Simulation summary

According to PBEsol, Sc4NiPt2Pd (space group R-3m) has an average volume per atom of 16.9 Å³/atom.
At the LDA level, Fe5Ga (space group C2/m) (spins ferromagnetic) shows an average volume per atom of 10.8 Å³/atom.
According to r2SCAN, GaIn3N3As (space group P3m1) has an average volume per atom of 17.1 Å³/atom.
At the MACE-MPA-0 (machine-learned potential) level, ZnCdAl4O8 (space group F-43m) (under 8 GPa) shows an average volume per atom of 9.9 Å³/atom.
At the r2SCAN level, NbZrW2C4 (space group Imma) (Imma configuration, 62% heteroatomic pairs) shows an average volume per atom of 11.1 Å³/atom.
At the HSE06+D3(BJ) level, C6H12N4O8Ge (space group P-1) (remark: doubtful: the cell isn't fully relaxed) shows an average volume per atom of 10.4 Å³/atom.
At the PBEsol level, RhPd8 (space group I4/mmm) shows an average volume per atom of 14.4 Å³/atom.
At the rVV10 level, C31H16Br2N9 (space group P-1) (under 1.5 GPa) (remark: doubtful: the cell isn't fully relaxed) shows an average volume per atom of 10.9 Å³/atom. In experiments on C31H16Br2N9 (P-1) at ambient pressure, the volume is 12.22 Å³/atom (293 K, diffraction).
According to PET-MAD-S 1.6 (machine-learned potential), TaMo7 (space group P4/mmm) has an average volume per atom of 16.0 Å³/atom.
According to PBEsol, IrPt3Cu2Al3 (space group Pmm2) has an average volume per atom of 16.1 Å³/atom.
According to PBEsol, CaTi2O5 (space group P-1) has an average volume per atom of 12.2 Å³/atom.
According to WC, CaIn2As (space group P4/mmm) has an average volume per atom of 24.2 Å³/atom.